Calculated properties

crystal; space group; method; remark; net moment [μB per atom]; experiment
trigonal MgYNaF6; P3, No. 143; r2SCAN; -; 0.0; -
tetragonal Cu2SrO2; I4/mmm, No. 139; r2SCAN; -; 0.0; -
monoclinic lanthanum nickel manganite; -; PBE; -; 0.5; saturation moment per atom 0.424 μB (polycrystal, magnetisation at 5 K and 5 T)
orthorhombic Li2SiAs2; Ibam, No. 72; r2SCAN; -; 0.0; -
UHfN2; I41/amd; r2SCAN; the magnetic order is undecided; 0.4; -
cubic AlZnPdMn; F-43m, No. 216; r2SCAN; -; 1.0; -
orthorhombic CaPoF6; Pmn21, No. 31; HSE06; -; 0.0; -
Sm2O2Se; P-3m1; PBE; 4f moments left out; 0.0; -
tetragonal ordered MnGa0.5Al0.5; P4/mmm, No. 123; r2SCAN; -; 0.0; -
tetragonal BiMg2K2Sb; P4mm, No. 99; PBE; -; 0.0; -
LiMnAlF7; Cc; r2SCAN+U; the magnetic order is undecided; 0.4; -
Ca6GaN5; P63/mcm; r2SCANh; -; 0.0; -